rock-salt TiC | PBEsol | density of states within about 0.4 eV of the Fermi energy: 0.163 states/eV per atom | directionally averaged bare plasma frequency: 3.601 eV | ρ0λ averaged over transport directions: 23.47 10⁻¹⁶ Ω m²
LiZnN (space group F-43m), at 10 GPa | PET-MAD-S 1.6 (machine-learned potential) (remark: without LO-TO splitting) | maximum zone-center phonon frequency (no LO-TO splitting): 534 cm^-1
fluorite-type CoSi2 (space group Fm-3m, cubic), under uniaxial strain of +1% in the [110] direction | r2SCAN | calculated band-gap energy: 0.0 eV
Al1 C1 N1 Nb1 (space group P3m1, trigonal) | AM05 | density of states within about 0.2 eV of the Fermi energy: 0.629 states/eV per atom | avg. Fermi velocity vF: 2.326 10⁵ m/s
Nb (space group Im-3m, cubic), under 3 GPa pressure | r2SCAN | electron-phonon coupling parameter: 1.548 | electron MFP at room temperature: 2.495 nm [lab value: Nb (Im-3m) at ambient pressure: electron–phonon coupling constant 1.16 (femtosecond pump-probe reflectivity)]
Al1 C2 Ti1 (space group R-3m, rhombohedral) | PET-OMat-S (machine-learned potential) | V/N: 10 A^3/atom
AlBP2 (space group P-4m2) | PBEsol (remark: without LO-TO splitting) | maximum zone-center phonon frequency (no LO-TO splitting): 667 cm^-1
ZnAl2O4 spinel (space group Fd-3m, cubic) | revPBE | V/N: 10 A^3/atom [lab value: volume 9.44 Å³/atom (diffraction)]
C11b TaNi2, under uniaxial strain of -1% in the [110] direction | PBEsol | a: 3.122 Å | unit cell dimension c: 7.821 Å | ρ: 13.00 g cm⁻³ | mean nearest-neighbor separation: 2.552 Å | shortest center-to-vertex distance in the Ta coordination polyhedron: 2.553 Å | longest Ta–X distance (X = first-shell neighbor): 2.606 Å [lab value: unstrained TaNi2 (I4/mmm): a = 3.16, c = 7.95 Å (diffraction)]
Li1 N1 O3 (space group R-3c, rhombohedral), biaxially strained by +0.8% in the (0001) plane | PET-OMAD-S (machine-learned potential) | V/N: 10 A^3/atom
Pt (space group Fm-3m), at 2.5 GPa | PET-OMAD-S (machine-learned potential) | polycrystalline longitudinal sound velocity: 3.926 km/s | aggregate shear-wave velocity VS: 1.404 km/s | ΘD (elastic): 193.2 K [lab value: Pt (Fm-3m) at ambient pressure: longitudinal speed of sound 4152 m/s (polycrystal), transverse speed of sound 1730 m/s, or 1.73 km/s (293 K), Debye temperature 225 K]
zinc-blende InP (space group F-43m), at 6 GPa | PBEsol | orientation-averaged phonon thermal conductivity at room temperature: 44.55 W m-1 K-1 | isotropic average of the lattice thermal conductivity tensor at room temperature in the absence of isotopic disorder: 44.99 W m-1 K-1 [lab value: InP (cubic, F-43m) at ambient pressure: thermal conductivity 70 W/(m K)]
Ag1 Cu1 Ir1 Ru1 (space group P3m1, trigonal) | PBEsol | softest optical mode frequency at q = 0 (negative if unstable): 59.04 cm^-1 | phonon resistivity ρph perpendicular to c at room temperature: 11.99 uOhm cm | c-axis ρe-ph at room temperature: 16.82 uOhm cm | electron-phonon coupling parameter: 0.399 | electron MFP at room temperature: 6.686 nm
spinel Mg2SiO4, under 2.5 GPa pressure | PET-MAD-S 1.6 (machine-learned potential) | orientation-averaged phonon thermal conductivity at room temperature: 35.27 W m-1 K-1 | isotropic average of the lattice thermal conductivity tensor at room temperature in the absence of isotopic disorder: 36.43 W m-1 K-1 [lab value: Mg2SiO4 (forsterite, Pnma) at ambient pressure: thermal conductivity 5.03 W/(m K) (293 K)]
Al1 In1 P2 (space group P3m1, trigonal), with the lattice vectors of GaAlP2 | mBJ | hole conductivity effective mass (directional harmonic mean): 0.417 m_e
pyrite-type MgTe2 (space group Pa-3) | revPBE | calculated Eg^dir: 1.098 eV
layered LiCoO2 (space group R-3m, rhombohedral) | PBE0 | calculated band-gap energy: 5.0 eV
SrAl4 (space group I4/mmm) | PBEsol | V/N: 22 A^3/atom
rhombohedral GaF3 | PBE | V/N: 13 A^3/atom [lab value: volume 11.77 Å³/atom (293 K, diffraction)]
rock-salt NbC | PBEsol | formation energy: -0.6 eV/atom [lab value: formation enthalpy -0.7245 eV/atom (fcc, 298 K)]
B1 Ga1 P1 Sb1 (space group P3m1, trigonal) | PBEsol (remark: doubtful) | total (electronic + ionic) dielectric constant: 12
wurtzite BP, under 2 GPa pressure | PBEsol | V/N: 11 A^3/atom [lab value: BP (F-43m) at ambient pressure: volume 11.77 Å³/atom (diffraction)]
Ga1 N2 Sc1 (space group P3m1, trigonal), biaxially strained by +1% in the (0001) plane | PBEsol | effective mass of electrons: 0.21 m_e
Si3 Sn1 (space group P3m1, trigonal), with the lattice vectors of GeSi3 | PBEsol | mean nearest-neighbor separation: 2.325 Å | ⟨d⟩ from the Sn site to its 4 NNs: 2.452 Å